Simulation summary

Q: What does optB86b-vdW give for LiNbFeSn (F4̄3m) (+1% biaxial strain in the (001) plane)?
A: The atomic volume is 14.6 Å³/atom.

Task: estimate the HSE06 result for Cs2MgIBr3 (Immm) (at 1.5 GPa).
Answer: atomic volume 37.4 Å³/atom

Q: What does rVV10 give for TaPt2Se3Te3 (Cm) (at 2 GPa)?
A: The atomic volume is 24.6 Å³/atom.

Task: estimate the PET-OMAD-S (machine-learned potential) result for Y₂Zn₂Tl (P4/mbm).
Answer: atomic volume 22.1 Å³/atom

Q: What does r2SCAN+D3(BJ) give for C10H6Cl2AuI4N2 (P-1) (-1% biaxial strain in the (001) plane)?
A: The atomic volume is 17.7 Å³/atom.

In experiments on YAlO3 (P63/mmc), the volume is 12.34 Å³/atom (diffraction).
Q: What does r²SCAN give for YAP (yttrium monoaluminate)?
A: The atomic volume is 10.2 Å³/atom.

Task: estimate the PET-MAD-S 1.6 (machine-learned potential) result for Ti₆NbAl₅ (P2/m).
Answer: atomic volume 16.4 Å³/atom

Task: estimate the GGA-PBEsol result for IrPtNi₂Al₄ (I4mm).
Answer: atomic volume 12.9 Å³/atom